{"formula": "Rb2KMnF5", "sg": "P4/mbm", "xc": "PBE+U", "cell length a [Å]": 7.403, "cell length c [Å]": 6.792}
{"formula": "Sn3Si", "sg": "P3m1", "xc": "PBE", "cell length a [Å]": 4.475, "cell length c [Å]": 22.20, "ρ [g cm⁻³]": 4.971, "⟨dNN⟩ [Å]": 2.707, "minimum first-shell coordination distance d_min of Si [Å]": 2.636, "maximum distance from Si to its first-shell neighbors [Å]": 2.706}
{"formula": "TiMoS5", "sg": "Pmn21", "xc": "PBEsol", "cell length a [Å]": 4.656, "b [Å]": 4.886, "cell length c [Å]": 14.11, "ρ [g cm⁻³]": 3.147, "⟨dNN⟩ [Å]": 2.216}
{"formula": "DyVPt2", "sg": "Pnma", "xc": "PBE", "cell length a [Å]": 7.426, "b [Å]": 7.026, "cell length c [Å]": 5.685}
{"formula": "Cr2AlB2", "sg": "Cmmm", "case": "+1% biaxial strain in the (100) plane", "xc": "PBEsol", "cell length a [Å]": 2.890, "b [Å]": 11.09, "cell length c [Å]": 2.930, "ρ [g cm⁻³]": 5.398, "⟨dNN⟩ [Å]": 2.016, "minimum first-shell coordination distance d_min of Cr [Å]": 2.151, "experimental value": "Cr2AlB2 (Cmmm): a = 2.939, b = 11.06, c = 2.971 Å (powder X-ray diffraction, on the paper's own axes)"}
{"formula": "Mo5Ge3", "sg": "I4/mcm", "xc": "PBE", "cell length a [Å]": 9.884, "cell length c [Å]": 4.995, "ρ [g cm⁻³]": 9.496, "⟨dNN⟩ [Å]": 2.570, "experimental value": "a = 9.837, c = 4.973 Å (W5Si3 type)"}
{"formula": "Co7NiSi8", "sg": "R3", "xc": "PBEsol", "cell length a [Å]": 6.208, "cell length c [Å]": 15.25, "ρ [g cm⁻³]": 6.811, "⟨dNN⟩ [Å]": 2.303, "minimum first-shell coordination distance d_min of Co [Å]": 2.293, "maximum distance from Co to its first-shell neighbors [Å]": 2.720}
{"formula": "Ag2Ni2OF6", "sg": "Fd-3m", "xc": "PBE+U", "cell length a [Å]": 10.30}